| formula | symmetry | system | method | result | expt. |
|---|---|---|---|---|---|
| hexagonal CdSe | - | (0001) plane strained biaxially by +1.6% | PET-MAD-S 1.6 (machine-learned potential) | volume 29.3 Å³/atom | unstrained CdSe (P63mc): volume 28.05 Å³/atom (diffraction) |
| monoclinic ScAlO3 | Cm | - | r2SCAN | formation energy -3.44 eV/atom | - |